Computed values

PET-MAD-S 1.6 (machine-learned potential) predicts that orthorhombic palladium monosilicide has a mean atomic volume of 14.7 A^3/atom. As measured, it has a volume of 14.51 Å³/atom (diffraction).